Computed values

1. orthorhombic ordered Hg0.75Zn0.25Te (Amm2): PBEsol+U V/N 33.1 Å3/atom
2. rhombohedral Fe3YB4O12 (R32), external pressure of 16 GPa: r²SCAN V/N 9.2 Å3/atom
3. tetragonal ZnIr2Fe (P4/mmm): PBEsol V/N 13.1 Å3/atom
4. A15 SnTa3, +3% uniaxial deformation along [111]: PBEsol V/N 18.3 Å3/atom [expt.: unstrained SnTa3 (Pm-3n): volume 18.36 Å³/atom (diffraction)]
5. monoclinic Ni3PdZr3P4 (Pm): SOGGA V/N 14.7 Å3/atom
6. rhombohedral Hg3Cd5Se6Te2 (R3m), -0.75% uniaxial deformation along [1-100]: r²SCAN V/N 30.6 Å3/atom
7. C3H6N8O (P21/c), at 2 GPa: PET-OMat-S+D3(BJ) (machine-learned potential) V/N 8.8 Å3/atom [expt.: C3H6N8O (P21/c) at ambient pressure: volume 9.62 Å³/atom (116 K, diffraction)]
8. Ti2Rh8Zn3InGa2 (I4/mmm): PET-OMat-S (machine-learned potential) V/N 14.4 Å3/atom
9. BaCuSO (Pmmm), -1.5% uniaxial strain along [001]: PBEsol V/N 19.7 Å3/atom
10. Ru5RhPt2 (P3m1), +1.5% uniaxial strain along [11-20]: r²SCAN V/N 14.2 Å3/atom
11. NiAs-type BeSe, external pressure of 6 GPa: r²SCAN V/N 14.0 Å3/atom
12. Mn2SnPb3 (Fmm2), +1.2% biaxial strain in the (001) plane: PBEsol V/N 22.0 Å3/atom
13. Ta5C3P2 (R-3m), +3% uniaxial strain along [0001]: PET-OMat-S (machine-learned potential) V/N 13.2 Å3/atom
14. EuTaSe4 (C2/c): PBEsol V/N 24.7 Å3/atom
15. TaO3 (Pm-3m): MACE-MPA-0 (machine-learned potential) V/N 15.7 Å3/atom
16. hexagonal RuSrO3 (P63mc), external pressure of 10 GPa: r²SCAN V/N 12.2 Å3/atom [expt.: RuSrO3 (Pnma) at ambient pressure: volume 12.08 Å³/atom (diffraction)]